DFT results

formula & space group & system & theory & remark & ionization potential [eV] & experiment \\
\hline
Sr2ZrTiO6(100) surface & I4/m, no. 87 & 11.4 Å thick layer & DFT (PBE) & - & 6.03 & - \\
HfZrSn2S8 & Pm & sheet, 1 layer & r2SCAN+D3(BJ)-ATM & - & 6.93 & - \\
In3PAsSb & Imm2 & (100) surface, 4.4 Å film & DFT (PBE) & - & 4.74 & - \\
AgCl(10-10) surface & P63mc, no. 186 & 7.3 Å thick layer & HSE06@PBE & - & 7.24 & AgCl (Fm-3m): ionisation energy = 7.55 eV (UPS) \\
AlN & - & (0001) surface slab, about 15 Å thick, with scandium in place of the outermost aluminum & DFT (PBE) & - & 3.59 & - \\
GeBi2Te4 & R-3m, no. 166 & ultrathin sheet, thickness of 2 layers & DFT-LDA & - & 4.91 & - \\
InS & P63/mmc, no. 194 & ultrathin sheet, thickness of 4 layers & DFT (PBE) & - & 5.73 & - \\
InAlSb2 & P3m1 & (11-20) surface, 9.1 Å film & HSE06 hybrid DFT & - & 5.27 & - \\
xenotime-type ScPO4(110) surface & - & 4.7 Å thick layer & DFT (PBEsol) & - & 7.85 & - \\
BiSb3Te6 & Cm & sheet, 1 layer & PBE+D4 & - & 4.91 & - \\
GaAlNAs(11-20) surface & P3m1, no. 156 & 7.0 Å thick layer & DFT (PBEsol) & - & 4.90 & - \\
zinc-blende ZnTe(110) surface & - & 8.7 Å thick layer & PBE0@PBE & - & 6.14 & ionisation energy = 5.75 eV ((110) face) \\
6H-ZnS & P63mc & (10-10) surface, 11.1 Å film & DFT (PBE) & - & 5.15 & ZnS (phase not stated): ionisation energy = 7.5 eV \\
α-HfNCl & - & ultrathin sheet, thickness of 2 layers & PBE+D3(BJ) & - & 6.16 & - \\
1T-HfSe2 & P-3m1, no. 164 & ultrathin sheet, thickness of 4 layers & DFT (PBE) & - & 5.46 & - \\
sinoite (Si2N2O) & - & (110) slab, 4.7 Å thick layer & DFT (PBEsol) & - & 6.82 & - \\
Hf2SnS6 & C2/m, no. 12 & ultrathin sheet, thickness of 2 layers & rev-vdW-DF2 & - & 6.70 & - \\
alpha-PtO2 & P-3m1, no. 164 & ultrathin sheet, thickness of 3 layers & WC & - & 7.14 & - \\
W2MoS3Se3 & - & ultrathin sheet & r2SCAN meta-GGA & doubtful & 5.53 & - \\
HfSiC2(11-20) surface & P3m1, no. 156 & 8.3 Å thick layer & HSE06@PBE & - & 4.02 & - \\
HfZrO4(001) surface & P21, no. 4 & 5.2 Å thick layer & DFT (PBEsol) & - & 4.59 & - \\
Al6P2As3Sb(010) surface & Cm, no. 8 & 12.1 Å thick layer & DFT (PBE) & - & 5.25 & - \\
tetragonal BaO2(001) surface & - & 13.8 Å thick layer & DFT-LDA & - & 4.74 & - \\
3C-SiC(110) surface & F-43m, no. 216 & 13.9-Å-thick slab passivated with hydrogen & rSCAN & - & 5.32 & - \\
β-InGaO3(100) surface & - & 12.7 Å thick layer & DFT (PBEsol) & - & 6.75 & - \\
LiCl(10-10) surface & P63mc, no. 186 & 6.8 Å thick layer & DFT (PBE) & - & 7.56 & - \\
low cristobalite (SiO2) & - & (001) slab, 5.3 Å thick layer & DFT (PBEsol) & - & 7.80 & SiO2 (amorphous): ionisation energy = 9.4 eV \\
Y2HfGeO7(010) surface & Cm, no. 8 & 4.6 Å thick layer & DFT (PBEsol) & - & 4.95 & - \\
monoclinic ZrO2(001) surface & P21/c, no. 14 & 5.3 Å thick layer & HSEsol & doubtful: the cells may differ in a second way, such as a distortion that only some of them made, so their differences needn't come from the stated change & 8.15 & - \\
SiGe & P3m1 & (11-20) surface, 5.9 Å film, hydrogen-capped & DFT (PBEsol) & - & 4.69 & - \\
zinc-blende AlP(110) surface & F-43m, no. 216 & 5.8 Å thick layer & HSE03 & - & 5.92 & - \\
wurtzite ZnSe & P63mc & (10-10) surface, 3.5 Å film & DFT-LDA & - & 5.92 & ZnSe (phase not stated): ionisation energy = 6.82 eV (photothreshold) \\